Compound	Space group	Method	Mean atomic volume [Å³/atom]	experimental value
Pt2CuIn	P4/mmm, No. 123	DFT (r2SCAN)	15.4	-
TiSi7C8	F-43m, No. 216	r2SCAN+rVV10	10.6	-
YZrCN	P4/mmm, No. 123	DFT (r2SCAN)	13.8	-
In8Ga24BiP31	Cm	r2SCANh	21.8	-
Heusler TbCu2In	-	DFT (r2SCAN)	17.9	volume 18.10 Å³/atom (diffraction)
Ag3Al2Si3BO12	C2, No. 5	hybrid DFT (HSE06)	12.8	-
LaRu2ZnP	P4/nmm, No. 129	DFT (r2SCAN)	17.3	-
Ta2NbCo3Si3	Pnma, No. 62	DFT (r2SCAN)	13.1	-
CoBe3Zn2	R-3m, No. 166	DFT (r2SCAN)	10.0	-
CuBS2	P2_1/c, No. 14	r2SCAN+rVV10	17.2	-
K2MgS2	Ibam, No. 72	DFT (r2SCAN)	27.6	-
MgSc2HfTe6	Fdd2, No. 43	r2SCAN+rVV10	29.7	-
Cs2CuNbTe4	Fddd, No. 70	r2SCAN+rVV10	38.7	-
Sn2GeS6	P-31m, No. 162	r2SCAN+rVV10	22.1	-
Mn3Pt4Al	P4/mmm	DFT (r2SCAN)	14.7	-
Na2TlSb	Fm-3m, No. 225	r2SCAN+rVV10	26.1	-
Ba2TiO3(TeO3)	R3, No. 146	DFT (r2SCAN)	15.2	-
NaAg3Ru2(SO4)6	C2/m, No. 12	DFT (r2SCAN)	13.0	-
Y4ZrSi3	I4/mcm, No. 140	DFT (r2SCAN)	23.5	-
Ti5AlBi	I4/mmm, No. 139	DFT (r2SCAN)	18.2	-
Li3(CO3)(OH)	P-1	HSE06+D3	8.6	-
Ti2PtBN	R-3m	DFT (r2SCAN)	11.1	-
CeHf6O9N3	P1	DFT (r2SCAN)	12.6	-
LaYO2(CN2)	P2/m	r2SCAN+rVV10	15.0	-